Simulation summary

- ZnCo2S4 (space group Fd-3m), neutral S-on-Co antisite, 28-atom cell: PBEsol calculated gap between filled and empty levels 0.000 eV
- Y4P2S3 (space group P-6m2, hexagonal), chlorine on the sulfur site, 1 of 9 replaced: LDA lattice constant a 8.058 Å, lattice constant c 3.728 Å, mean distance from the doped site to its 4 nearest neighbours 2.668 Å, change in volume per atom -0.435 %
- I-copper tungsten sulfide, free-standing 2D crystal, 1 monolayer: PBE+D3(BJ) mean distance to the nearest neighbour 2.264 Å, height between the outermost atoms 2.615 Å, lattice constant a 5.395 Å
- TiSiC2 (space group P3m1, trigonal), aluminum on the silicon site (site 1 of 2), 1 of 8 replaced: LDA (remark: doubtful: it includes the strain energy of another functional's geometry) substitution energy 1.53 eV
- In4Al2N3P3 (space group Cm, monoclinic): optB88-vdW calculated band gap 0.00 eV
- YKS2 (space group R-3m, rhombohedral), (11-20)-oriented surface, slab thickness = 8.1 Å: HSE06@PBE electron affinity 1.72 eV
- In4Te2SeS (space group Pm, monoclinic), free-standing 2D crystal, 1 monolayer: PBE+D3(BJ) cleavage energy 0.30 J/m²
- Ni4ThYB4C2 (space group Cmmm, orthorhombic): PBEsol bulk modulus 206 GPa
- indium bismuthide (space group F-43m, cubic): r2SCAN density of states within about 0.4 eV of the Fermi level 0.077 states/eV per atom
- ordered Si0.5Sn0.375Ge0.125 (space group P-43m, cubic): r2SCAN longitudinal speed of sound in a polycrystal 5.419 km/s, transverse speed of sound in a polycrystal 3.237 km/s, elastic Debye temperature 361.4 K
- indium (space group P6_3/mmc, hexagonal), (0001)-oriented surface, slab thickness = 19.4 Å: PBEsol+D3(BJ) calculated band gap 0.00 eV [experiment: bulk In (phase not stated): band gap = 0 eV (a metal, no gap)]
- Ge2SnSiO8 (space group P1, triclinic), neutral oxygen vacancy (site 2 of 8), 36 atoms per supercell, pure elements as reference: PBEsol+D3(BJ) (remark: doubtful: it includes the strain energy of another functional's geometry) defect formation energy 2.88 eV
- TaSiC2 (space group P-4m2, tetragonal): PBEsol density of states within about 0.4 eV of the Fermi level 0.507 states/eV per atom
- FeCo (space group R-3m, rhombohedral), (11-20)-oriented surface, slab thickness = 8.9 Å: PBE density of states within about 0.2 eV of the Fermi level 1.207 states/eV per atom, spin polarisation near the Fermi level -69.54 %, largest spin moment on one atom 2.940 μB
- GaAl6BAs8 (space group P3m1, trigonal): PBE+D3 (remark: doubtful: it includes the strain energy of another functional's geometry) energy of mixing from Al3GaAs4 and Al3BAs4 in the P3m1 structure 9.672 meV/atom
- Sn2SiGe3 (space group P3m1, trigonal): PET-MAD-S 1.6 (machine-learned potential) (remark: without LO-TO splitting) top optical phonon 367 cm⁻¹
- NbWMo (space group P3m1), Ag substituting for Mo, 11.1% Ag: rSCAN density of states within about 0.4 eV of the Fermi level 0.604 states/eV per atom
- PtTe (space group R-3m), (10-11) surface, 13.5 Å film: PBEsol work function 4.80 eV
- greenockite (cadmium sulphide), (11-20)-oriented surface, slab thickness = 8.4 Å: PBE ionization potential 6.13 eV [experiment: CdS (P63mc): ionisation energy = 7.26 eV (photoemission)]
- ordered Hf0.5Zr0.5N (space group R-3m, rhombohedral), (10-10)-oriented surface, slab thickness = 3.7 Å: PBE (remark: doubtful: it includes the strain energy of another functional's geometry) surface energy 2.65 J/m²
- Ga3NPAs (space group P3m1, trigonal), selenium on the arsenic site, 1 of 4 replaced: PBEsol substitution energy -0.44 eV
- La2Ni2In (space group P4/mbm): PBEsol lattice constant a 7.508 Å, lattice constant c 3.825 Å, density 7.856 g/cm³, mean distance to the nearest neighbour 2.779 Å, shortest distance between two atoms 2.568 Å [experiment: a = 7.645, c = 3.891 Å (tetragonal Mo2FeB2 type, single crystal, powder XRD)]
- Ge2Si (space group P21/m), B substituting for Si, 1 in 8: PBE calculated gap between filled and empty levels 0.000 eV
- Cd3ZnSe2S2 (space group Pm, monoclinic): revPBE+D3 (remark: doubtful: it includes the strain energy of another functional's geometry) energy of formation -0.67 eV per atom
- LiYAlSi2 (space group Imm2), neutral Al vacancy, 35-atom cell, from the pure elements: MACE-MPA-0 (machine-learned potential) defect formation energy 1.35 eV
- Ge3Sb2SeS2Te3 (space group Cm): r2SCAN mean electron mass 0.17 electron masses
- MgZn4S5, (11-20) film, about 8 Å thick (on the ordered crystal's own axes): PBE calculated smallest direct gap 2.643 eV
- orthorhombic Al6Mn: PBE density of states within about 0.4 eV of the Fermi level 0.331 states/eV per atom
- Al2CuTi (space group Pmn2_1, orthorhombic), (100)-oriented surface, slab thickness = 4.1 Å: PET-OMAD-S (machine-learned potential) surface energy 1.68 J/m²
- ScYN2 (space group P4/mmm, tetragonal), (110)-oriented surface, slab thickness = 9.5 Å: PET-MAD-S 1.6 (machine-learned potential) surface energy 1.08 J/m²
- MnNi (space group R-3m, rhombohedral), (10-10)-oriented surface, slab thickness = 4.9 Å: PET-OMat-S (machine-learned potential) surface energy 2.32 J/m²
- MoZr3C4 (space group C2/m, monoclinic), (010)-oriented surface, slab thickness = 4.9 Å: PBEsol density of states within about 0.2 eV of the Fermi level 0.438 states/eV per atom